Crystal  Space group  Case  Method  Remark  Result  observed
CoNi2Cu2  I4/mmm  -  PBE  -  density of states N(E) averaged over approximately E<sub>F</sub> ± 0.2 eV 1.307 states/eV per atom; near-E<sub>F</sub> spin polarization -67.76 %; highest spin moment of any atom 1.647 μB  -
SnAu  #186  on the lattice of SnGe  r2SCAN+SOC  doubtful  electronic DOS g(E<sub>F</sub>) 0.528 states/eV per atom; ⟨v<sub>F</sub>⟩ 7.427 10⁵ m/s  -
rock-salt HfC  -  -  LDA  without LO-TO splitting  highest phonon wavenumber at q = 0 (without LO–TO splitting) 461 cm-1  -
Fe<sub>7</sub>Co  #187  at 4 GPa  LDA+SOC  -  atomic volume 9 Å³ per atom  -
BaSrZr<sub>2</sub>O<sub>6</sub>  #123  -  GW (G₀W₀@PBE)  -  calculated smallest direct gap 4.946 eV  -
InTe  R3m  +1.2% biaxial strain in the (0001) plane  HSE06@PBE  doubtful: the gap is so narrow that the bands may be crossed or inverted  calculated smallest direct gap 0.118 eV  unstrained InTe (tetragonal TlSe-type, I4/mcm): band gap 0.4 eV (77 K, scanning tunnelling spectroscopy)
LuYAl2O6  R32, No. 155  at 3 GPa  r2SCAN  -  conduction-band effective mass 1.11 mₑ  -
PbLa2Cu2O6  I4/mmm  -  SevenNet-0 (machine-learned potential)  -  formation energy -1.9 eV/atom  -